Simulation summary

When ordered SiS0.5Se1.5 (No. 12) (ordered C2/m structure with 50% unlike-atom pairs) is calculated with r2SCAN+D3(BJ), the volume is 27.2 Å³/atom.
We ran DFT (LDA) on Ni1 Ru2 Sn3 (No. 65) and found that its volume is 18.1 Å³/atom.
We ran N12 on V3WCo4Ge4 (Pm) and found that its volume is 12.6 Å³/atom.
We ran DFT-r2SCAN on Ge3 Mo1 W4 (No. 140) and found that its volume is 15.1 Å³/atom.
We ran SevenNet-0 (machine-learned potential) on Ga2 O1 Ti6 (No. 225) and found that its volume is 15.1 Å³/atom.
When Cd4 S2 Se1 Te1 (No. 156) is calculated with DFT-PBEsol, the volume is 27.9 Å³/atom.
When Bi2 Mn6 P1 (No. 189) (collinear AFM, moments changing sign from one (0001) plane to the next) is calculated with DFT-PBEsol, the volume is 15.6 Å³/atom.
When Hg3 Mg1 S2 Se2 (No. 160) ((0001)-plane biaxial strain: -1%) is calculated with DFT-PBEsol, the volume is 26.2 Å³/atom.
When Ga1 Ni2 Ti1 (No. 123) is calculated with BEEF-vdW, the volume is 13.2 Å³/atom. When Ga1 Ni2 Ti1 (Fm-3m) is measured, the volume is 12.71 Å³/atom (diffraction).
When Ge2 Pt2 Zn1 (No. 164) is calculated with PET-MAD-S 1.6 (machine-learned potential) (remark: doubtful: it relaxed to a cell whose proportions differ from the given one's by over 8%), the volume is 16.9 Å³/atom.
When F6 Ga1 Y1 (No. 225) is calculated with DFT-HSE06, the volume is 16.8 Å³/atom.
We ran r2SCAN+rVV10 on CaPbTl2Se2Br2 (R3m) and found that its volume is 31.7 Å³/atom.
We ran DFT-PBEsol on Hg1 O3 Zn2 (No. 12) and found that its volume is 11.5 Å³/atom.
When antiperovskite Sc3InN is calculated with DFT-PBEsol, the volume is 17.2 Å³/atom. Measurements on Sc3InN (Pm-3m) find a volume of 17.60 Å³/atom (diffraction).
When Ag1 Er1 La2 (No. 139) is calculated with MACE-MPA-0 (machine-learned potential), the volume is 30.4 Å³/atom.
When Ag2 Cu2 Rh3 (No. 38) is calculated with DFT-r2SCAN, the volume is 14.2 Å³/atom.
We ran DFT-r2SCAN on Ba1 Se3 Ti1 (No. 140) and found that its volume is 25.7 Å³/atom.
When FeB (P-6m2) (+0.75% uniaxial strain along [1-100]) is calculated with mBEEF, the volume is 7.9 Å³/atom. Measurements on unstrained FeB (Pnma) find a volume of 8.23 Å³/atom (300 K, diffraction).
When Co4 S3 Sb4 Se1 (No. 146) is calculated with DFT-PBEsol, the volume is 16.3 Å³/atom.
We ran DFT-PBEsol on Ag2 Cr1 (No. 139) and found that its volume is 16.3 Å³/atom.
We ran DFT-HSE06 on Ag1 As2 Cu1 O4 (No. 1) and found that its volume is 16.9 Å³/atom.
When K4AuI2Cl (P-1) is calculated with DFT-r2SCAN, the volume is 39.6 Å³/atom.
We ran DFT-HSE06 on Mo1 Ni1 Ru2 (No. 123) and found that its volume is 13.0 Å³/atom.
We ran DFT-PBEsol on Al1 Pd2 Sr2 (No. 43) and found that its volume is 23.9 Å³/atom. As measured, it has a volume of 24.52 Å³/atom (293 K, diffraction).